Calculated properties

- CdAl<sub>4</sub>Sb<sub>4</sub>Se (space group R3m): DFT-PBEsol V/N 29.1 Å³/atom
- Fe<sub>4</sub>Pd<sub>3</sub>Ni (space group I4/mmm), (001)-plane biaxial strain: -1.6%: DFT-PBEsol V/N 12.4 Å³/atom
- Fe<sub>4</sub>Co<sub>3</sub> (space group I4/mmm), under 12 GPa pressure: DFT-PBEsol V/N 10.4 Å³/atom
- NbCu<sub>4</sub> (space group I4/m): DFT-PBEsol V/N 12.7 Å³/atom
- Fe<sub>2</sub>Co<sub>4</sub>Pd (space group R3m): EAM (force field) V/N 12.0 Å³/atom
- ordered Cd<sub>0.5</sub>Zn<sub>0.5</sub>S<sub>0.5</sub>Se<sub>0.5</sub> (space group P6<sub>3</sub>mc), (10-10)-plane biaxial strain: +2%: DFT-HSE06 V/N 24.8 Å³/atom
- VWZn (space group P3m1), (11-20)-plane biaxial strain: +1%: SevenNet-0 (machine-learned potential) V/N 14.8 Å³/atom
- trifluoroiodomethane (space group Cmc2<sub>1</sub>), (010)-plane biaxial strain: +1.5%: r2SCAN+D3(BJ) V/N 19.9 Å³/atom
- ordered Ba<sub>0.5</sub>Sr<sub>0.5</sub>Tl<sub>2</sub>S<sub>2</sub> (space group P2/m): rVV10 V/N 30.9 Å³/atom
- C<sub>12</sub>H<sub>16</sub>Cl<sub>4</sub>N<sub>2</sub>O<sub>6</sub>Pt (space group P-1): HSE06+D3(BJ) V/N 11.2 Å³/atom [experimental value: volume 11.36 Å³/atom (173 K, diffraction)]
- BaVCoP<sub>2</sub> (space group I-4m2), under 6 GPa pressure: DFT-r2SCAN V/N 18.1 Å³/atom
- Pd<sub>3</sub>Ni<sub>13</sub> (space group P-6m2), under 10 GPa pressure: PET-OMat-S (machine-learned potential) V/N 11.2 Å³/atom
- orthorhombic magnesium silicon nitride, under 2 GPa pressure: DFT-HSE06 V/N 10.4 Å³/atom
- Ti<sub>4</sub>CoCu<sub>8</sub>Al<sub>3</sub> (space group P4/mmm): PET-OMat-S (machine-learned potential) V/N 13.6 Å³/atom
- La<sub>3</sub>TiSb<sub>5</sub> (space group P6<sub>3</sub>/mcm): PET-OMAD-S (machine-learned potential) V/N 27.0 Å³/atom
- LaHgPb (space group P6<sub>3</sub>mc): DFT-PBEsol V/N 27.9 Å³/atom